Calculations on tetragonal BeLiP (#129) with HSE06, of the electrons alone, at long wavelengths yield a Δn of 0.289 and a n of 2.730.
With r2SCAN, of the electrons alone, at long wavelengths, we obtain for cubic KRb2As (#225) a Δn of 0.000 and a n of 2.420.
With r2SCAN, of the electrons alone, at long wavelengths, we obtain for monoclinic Sn3BiSe4Br (#8) a Δn of 0.650 and a n of 4.222.
With r2SCAN, of the electrons alone, at long wavelengths, we obtain for orthorhombic MgCa5P4 (#62) a Δn of 0.012 and a n of 2.698.
With r2SCAN, of the electrons alone, at long wavelengths, we obtain for CaBeC (Pnma) a Δn of 0.988 and a n of 3.119.
Calculations on monoclinic RbB2F7 (#5) with r2SCAN, of the electrons alone, at long wavelengths yield a Δn of 0.013 and a n of 1.345.
Calculations on CaFe2O4-type La2BaO4 with HSE06, of the electrons alone, at long wavelengths yield a Δn of 0.039 and a n of 1.991.
Calculations on GeAsSe (Pnna) with r2SCAN, of the electrons alone, at long wavelengths yield a Δn of 0.398 and a n of 2.953.
With HSE06, of the electrons alone, at long wavelengths, we obtain for 3R-InCuO2 a Δn of 0.171 and a n of 2.084.
Calculations on rhombohedral ZnCs4Ge3Cl12 (#160) with r2SCAN, of the electrons alone, at long wavelengths yield a Δn of 0.012 and a n of 1.948.
Calculations on rhombohedral Sn2SeI2 (#166) with r2SCAN, of the electrons alone, at long wavelengths yield a Δn of 0.745 and a n of 3.229.
Calculations on monoclinic Y2Br3 (#12) with r2SCAN, of the electrons alone yield a Δn of 0.594 and a n of 2.632.
Calculations on rhombohedral LuOCl (#166) with r2SCAN, of the electrons alone, at long wavelengths yield a Δn of 0.111 and a n of 1.863.
With r2SCAN, of the electrons alone, at long wavelengths, we obtain for cubic WSnO4 (#198) a Δn of 0.000 and a n of 2.062.
With r2SCAN, of the electrons alone, at long wavelengths, we obtain for defect chalcopyrite Ga2CdTe4 a Δn of 0.029 and a n of 2.951. Experiment gives it a refractive index of 3 (spectroscopic ellipsometry).
With r2SCAN, of the electrons alone, at long wavelengths, we obtain for tetragonal V2O5 (#85) a Δn of 0.499 and a n of 2.373. When V2O5 (Pmmn) is measured, the refractive index is 2.42.
With r2SCAN, of the electrons alone, at long wavelengths, we obtain for tetragonal LiGeBO4 (#82) a Δn of 0.010 and a n of 1.697. Experimentally, LiGeBO4 (I-4) has a refractive index of 1.6914 (at 589 nm, greatest principal value).
Calculations on Ge2Se3 (Cmc21) with r2SCAN, of the electrons alone, at long wavelengths yield a Δn of 0.295 and a n of 2.803.
With r2SCAN, of the electrons alone, at long wavelengths, we obtain for hexagonal Na2O2 (#189) a Δn of 0.166 and a n of 1.538.
With r2SCAN, of the electrons alone, at long wavelengths, we obtain for orthorhombic ScTeCl (#59) a Δn of 1.022 and a n of 2.641.
Calculations on orthorhombic K2O2 (#64) with r2SCAN, of the electrons alone, at long wavelengths yield a Δn of 0.087 and a n of 1.569.
With r2SCAN, of the electrons alone, at long wavelengths, we obtain for InTeI (Pmmn) a Δn of 0.621 and a n of 2.950.
Calculations on orthorhombic AlS2CN (#31) with r2SCAN, of the electrons alone, at long wavelengths yield a Δn of 0.329 and a n of 1.948.
Calculations on tetragonal InCuSi2As4 (#82) with r2SCAN, of the electrons alone, at long wavelengths yield a Δn of 0.002 and a n of 3.660.
Calculations on trigonal Sn4CdTe5 (#156) with r2SCAN, of the electrons alone, at long wavelengths yield a Δn of 0.677 and a n of 4.838.
Calculations on monoclinic TaLiOCl4 (#12) with r2SCAN, of the electrons alone, at long wavelengths yield a Δn of 0.136 and a n of 1.980.
Calculations on rhombohedral AgAsSe2 (#166) with HSE06, of the electrons alone, at long wavelengths yield a Δn of 1.356 and a n of 4.840.
Calculations on trigonal Mg9Se8I2 (#164) with r2SCAN, of the electrons alone, at long wavelengths yield a Δn of 0.062 and a n of 2.333.
With r2SCAN, of the electrons alone, at long wavelengths, we obtain for Ba4PtSe3 (Pm-3m) a Δn of 0.000 and a n of 2.400.
With HSE06, of the electrons alone, at long wavelengths, we obtain for fergusonite NbYO4 a Δn of 0.106 and a n of 2.054.
With HSE06, of the electrons alone, at long wavelengths, we obtain for triclinic BeHg2BiF7 (#2) a Δn of 0.252 and a n of 1.702.
Calculations on hexagonal Rb2Te2 (#189) with r2SCAN, of the electrons alone, at long wavelengths yield a Δn of 0.635 and a n of 2.000.